First-principles data

We ran HSE on Ba2LaTaO6 (space group R-3) and found that its calculated direct gap E$_{g}$^dir is 5.27 eV.
When orthorhombic LiGaS$_{2}$ is calculated with r2SCANh, the calculated direct gap E$_{g}$^dir is 4.32 eV, the crystallographic density D$_{x}$ is 2.92 g/cm³ and the decomposition energy (negative if stable) is -105 meV/atom. In the lab, LiGaS2 (Pna21) shows an optical gap of 4.02 eV (at 80 K, from a Tauc plot of absorption, on a single crystal) and a density of 2.94 g/cm³ (calculated X-ray density).